{"compound": "K3FeSi2O7", "space_group": "#194", "method": "PBE+U", "atomic volume [Å³ per atom]": 14.2}
{"compound": "cubic perovskite lanthanum aluminate", "system": "-3% uniaxial strain parallel to [111]", "method": "SevenNet-l3i5 (machine-learned potential)", "lowest zone-center optical phonon frequency (negative if imaginary) [cm^-1]": 119.1}
{"compound": "indium monosulfide (InS)", "space_group": "#194", "experiment": "InS (β, orthorhombic): smallest direct gap = 2.58 eV", "method": "PBE0", "calculated min. direct gap [eV]": 2.341}
{"compound": "Hf3ZrO8", "space_group": "P1", "system": "-1.5% biaxial strain in the (001) plane", "method": "r²SCAN", "directionally averaged hole effective mass (harmonic mean) [m0]": 2.153, "elastic strain energy [meV atom⁻¹]": 7.441, "mean in-plane normal stress in the tension-positive convention [GPa]": -6.811}
{"compound": "ZrTi2N3", "space_group": "#164", "method": "GGA-PBEsol", "heat of formation [eV per atom]": -1.93}
{"compound": "EuZn2Ge2", "space_group": "P4/nmm", "method": "GGA-PBE", "remark": "doubtful", "density of electronic states g(E) within roughly 0.2 eV on either side of the Fermi level [states/eV per atom]": 0.481, "spin polarisation of the electronic states near the Fermi level [%]": 53.08}
{"compound": "A-type Y2O3", "space_group": "P-3m1", "system": "+1% biaxial strain in the (10-10) plane", "experiment": "unstrained Y2O3 (Ia-3): highest zone-centre phonon = 592 cm⁻¹ (powder, Raman)", "method": "CHGNet 0.3.0 (machine-learned potential)", "remark": "without LO-TO splitting", "maximum zone-center phonon frequency (no LO-TO splitting) [cm^-1]": 474}
{"compound": "LiScN2O7", "space_group": "#5", "method": "GGA-PBE", "heat of formation [eV per atom]": -0.95}
{"compound": "MoSnS4", "system": "sheet", "method": "GGA-PBEsol", "mean nearest-neighbour distance [Å]": 2.428, "distance between the outermost atomic planes [Å]": 2.859, "lattice constant a [Å]": 3.408, "lattice parameter b [Å]": 6.430, "⟨d_NN⟩ (Mo site, 6-fold coordination) [Å]": 2.412}
{"compound": "Ag3Pd3Sb2", "space_group": "#119", "method": "revTPSS", "remark": "doubtful: it includes the strain energy of another functional's geometry", "heat of formation [eV per atom]": -0.23}
{"compound": "ZrPtS4", "system": "nanosheet", "method": "SevenNet-0 (machine-learned potential)", "lowest zone-center optical phonon frequency (negative if imaginary) [cm^-1]": 39.36}
{"compound": "W3Ru", "space_group": "#10", "method": "GGA-PBE", "atomic volume [Å³ per atom]": 15.6}
{"compound": "ordered Ge0.5Si2.5C", "space_group": "#160", "method": "GGA-PBE", "remark": "doubtful: it includes the strain energy of another functional's geometry", "heat of formation [eV per atom]": 0.34}
{"compound": "TiSn2Se6", "system": "nanosheet, +3% uniaxial strain along the shortest lattice vector", "method": "LAK", "electron affinity χ [eV]": 5.57}
{"compound": "aluminum niobate (AlNbO4)", "space_group": "#60", "experiment": "AlNbO4 (C2/m): static permittivity = 12 (ceramic, microwave frequency)", "method": "r²SCAN", "total (electronic + ionic) dielectric constant": 78.0}
{"compound": "cadmium chloride (CdCl2)", "system": "nanosheet", "method": "r²SCAN", "average electron effective mass [m0]": 0.47}
{"compound": "SiS2-type beryllium chloride", "method": "r²SCAN+D3(BJ)", "calculated energy gap [eV]": 7.08}
{"compound": "Ta6Cr3Ni3C2", "space_group": "#44", "method": "GGA-PBE", "total magnetic moment per atom [μ_B/atom]": 0.00}
{"compound": "Ni6GeSi2", "space_group": "#189", "method": "MACE-MPA-0 (machine-learned potential)", "remark": "without LO-TO splitting", "maximum zone-center phonon frequency (no LO-TO splitting) [cm^-1]": 371}
{"compound": "NiFe", "space_group": "#166", "system": "-0.5% uniaxial strain parallel to [0001]", "experiment": "unstrained NiFe (P4/mmm): volume = 11.49 Å³/atom (diffraction)", "method": "EAM (force field)", "atomic volume [Å³ per atom]": 11.2}
{"compound": "Mo2VN3", "space_group": "#164", "system": "at a pressure of 1.5 GPa", "method": "GGA-PBEsol", "density of electronic states g(E) within roughly 0.2 eV on either side of the Fermi level [states/eV per atom]": 0.686}
{"compound": "Sr3Ti2ZrO9", "space_group": "P4/mmm", "method": "revPBE+U", "average electron effective mass [m0]": 0.74}
{"compound": "germanium selenide (GeSe)", "system": "nanosheet, +1.2% uniaxial strain along the shortest lattice vector", "method": "LDA", "lowest zone-center optical phonon frequency (negative if imaginary) [cm^-1]": 58.43}
{"compound": "thallium bromide (TlBr)", "space_group": "#225", "system": "at the lattice parameters of TlI", "experiment": "unstrained TlBr (Pm-3m): bulk modulus = 22.4 GPa (adiabatic)", "method": "GGA-PBE", "bulk modulus [GPa]": 7}